At the HSE level, CoSbSe [P213] shows a calculated band-gap energy of 1.22 eV. According to HSE, ZrIBr [Cm, #8] has a calculated band-gap energy of 1.01 eV. At the DD-r2SCANH with spin-orbit coupling level, orthorhombic magnesium germanium nitride shows a calculated band-gap energy of 4.91 eV. Experiment gives MgGeN2 (Pna21) a band gap of 4.28 eV (film, optical transmittance). At the HSE level, boron nitride [Pm, #6] shows a calculated band-gap energy of 2.22 eV. Experiment gives BN (hexagonal, P63/mmc) a band gap of 5.9 eV (direct).